Simulation summary

## MgZn$_3$Se$_4$ in P-4m2, in the MgZn$_3$S$_4$ lattice
PBEsol results
mean electronic relative permittivity: 6.524
long-wavelength refractive index (mean over directions): 2.554
birefringence (extraordinary less ordinary index): -0.030

## Cu$_3$Au$_3$As$_2$ in Fmmm
r2SCAN+D3(BJ) results
remark: doubtful
mean electronic relative permittivity: 10.36
long-wavelength refractive index (mean over directions): 3.218

## MgZn$_3$Te$_3$Se in Amm2
PBEsol results
remark: doubtful
mean electronic relative permittivity: 8.150
long-wavelength refractive index (mean over directions): 2.855

## SbVO$_4$ in C2
PBEsol results
mean electronic relative permittivity: 4.634
long-wavelength refractive index (mean over directions): 2.153

## RbCdSbBr5Cl in P1
r2SCAN results
mean electronic relative permittivity: 3.376
long-wavelength refractive index (mean over directions): 1.837

## NaMg2InSe2S2 in Fmm2
PBEsol results
mean electronic relative permittivity: 4.771
long-wavelength refractive index (mean over directions): 2.184

## K2Zn2STe2 in C2/m
r2SCAN+D4 results
mean electronic relative permittivity: 5.247
long-wavelength refractive index (mean over directions): 2.291

## wurtzite GaP in P6$_3$mc
r2SCAN+D3(BJ) results
mean electronic relative permittivity: 9.136
long-wavelength refractive index (mean over directions): 3.022
observed: GaP (F-43m): electronic permittivity = 9.11; GaP (zincblende, F-43m): refractive index = 3.45 (298 K)